Simulation summary

At the revPBE level, the (11-20) surface of AlVC2 (P63mc) (6.6 Å film) shows an ionization energy of 4.25 eV.
At the PW91 level, an atomically thin sheet of monoclinic PtS₄Sn (P2/m, monoclinic) (2L) shows an ionization energy of 6.05 eV.
At the rev-vdW-DF2 level, an atomically thin sheet of α-germanium(II) selenide (number of layers: 1) shows an ionization energy of 4.69 eV. Experimentally, GeSe (orthorhombic layered, Pnma) has an ionisation energy of 5.48 eV (XPS).
At the LDA level, the beta-trisilicon tetranitride (0001) surface (film thickness 4.4 Å) shows an ionization energy of 6.08 eV.
According to optB86b-vdW, the (001) surface of tetragonal PbF₂ (plumbous fluoride) (P4₁2₁2, tetragonal) (film thickness 6.0 Å) has an ionization energy of 6.15 eV.
According to PBE, the (001) surface of Sr2PdO3 (Immm) (12.7 Å film) has an ionization energy of 2.78 eV.
According to PBE, the hexagonal ordered Hg₀.₅Zn₀.₅Se (10-10) surface (P6₃mc, hexagonal) (film thickness 11.0 Å) has an ionization energy of 5.35 eV.
According to PBE+D3(BJ), the gamma-copper monoiodide (110) surface (film thickness 8.4 Å) has an ionization energy of 4.69 eV. Measurements on CuI (F-43m) find an ionisation energy of 6 eV (photoemission threshold).
At the LDA level, the monoclinic MgO₃Sn₂ (010) surface (P2₁/m, monoclinic) (film thickness 6.0 Å) shows an ionization energy of 4.86 eV.
At the optB88-vdW level, the (100) surface of Cd5Se4Te (I-4m2) (4.5 Å film) shows an ionization energy of 5.58 eV.
According to HSE06@PBE, a sheet of HfZrSeS5 (Pm) (1 layer) (remark: doubtful) has an ionization energy of 6.15 eV.
According to LDA, the hexagonal AgAsSr (11-20) surface (P6₃/mmc, hexagonal) (film thickness 8.9 Å) has an ionization energy of 3.90 eV.
According to HSE06@PBE, a sheet of WMoS2Se2 (Cm) (1 layer) (remark: doubtful) has an ionization energy of 5.34 eV.
According to LDA, the (11-20) surface of SnSi2Ge3 (P3m1) (8.0 Å film, hydrogen-capped) has an ionization energy of 4.64 eV.
According to HSE06@PBE, an atomically thin sheet of trigonal GeSe₆Sn₂ (P-31m, trigonal) (number of layers: 1) has an ionization energy of 6.25 eV.
At the PBEsol level, Se substituting for Te (next to 2 Bi and 1 Sb) in a sheet of BiSbTe3 (1 in 12) (remark: doubtful) shows an ionization energy of 5.35 eV.
According to HSE06@PBE, an atomically thin sheet of hexagonal ordered GaSe₀.₅S₀.₅ (P6₃mc, hexagonal) (2L) (remark: doubtful) has an ionization energy of 5.91 eV.
At the LDA level, the monoclinic AlN₃Sc₂ (100) surface (C2/m, monoclinic) (film thickness 13.8 Å) shows an ionization energy of 4.34 eV.
At the HSE06@PBE level, an atomically thin sheet of rhombohedral S₂Se₄Sn₃ (R3, rhombohedral) (2L) (remark: doubtful) shows an ionization energy of 6.75 eV.
According to HSE06@PBE, an atomically thin sheet of rhombohedral CdGeSe₂ (R3m, rhombohedral) (number of layers: 1) (remark: doubtful) has an ionization energy of 6.38 eV.
At the optB88-vdW level, an atomically thin sheet of trigonal ordered In₀.₅Ga₀.₅S₀.₅Se₀.₅ (P3m1, trigonal) (4L) (remark: doubtful) shows an ionization energy of 5.64 eV.
According to HSEsol, an atomically thin sheet of HfO₃S₂SeZr (remark: doubtful) has an ionization energy of 5.96 eV.
According to PBEsol, the (11-20) surface of rhombohedral ScAlO₃ (scandium orthoaluminate) (R3c, rhombohedral) (film thickness 5.1 Å) has an ionization energy of 6.50 eV.
According to PBEsol, the titanium(IV) oxide-II (100) surface (film thickness 9.1 Å) has an ionization energy of 7.78 eV. Experiment gives TiO2 (anatase, I41/amd) an ionisation energy of 7.3 eV (valence band maximum relative to vacuum).
According to r2SCAN, an atomically thin sheet of HSi₄ (outermost H replaced by Br) has an ionization energy of 5.53 eV.
According to PBE, the rhombohedral ordered In₀.₅Ga₀.₅P₀.₇₅As₀.₂₅ (11-20) surface (R3m, rhombohedral) (film thickness 8.2 Å) has an ionization energy of 5.20 eV.
According to PBEsol, the (001) surface of Al4GeO8 (C2/m) (22.7 Å film) has an ionization energy of 6.66 eV.
According to PBE, neutral Tl_Ga in a sheet of GaSSeTl (36-atom simulation cell) (remark: doubtful) has an ionization energy of 5.48 eV.
According to revPBE+D3(BJ), a sheet of Zn2PBr (R3m) (1 layer) (remark: doubtful) has an ionization energy of 4.06 eV.
At the PBEsol level, the (001) surface of stishovite (silicon(IV) oxide) (P4₂/mnm, tetragonal) (film thickness 4.0 Å) shows an ionization energy of 7.09 eV. Measurements on SiO2 (amorphous) find an ionisation energy of 9.4 eV.
At the HSE03 level, the trigonal B₂PSb (11-20) surface (P3m1, trigonal) (film thickness 6.9 Å) shows an ionization energy of 5.08 eV.
According to PW91, the rhombohedral ordered CdS₀.₂Se₀.₄Te₀.₄ (11-20) surface (R3m, rhombohedral) (film thickness 6.7 Å) has an ionization energy of 5.58 eV.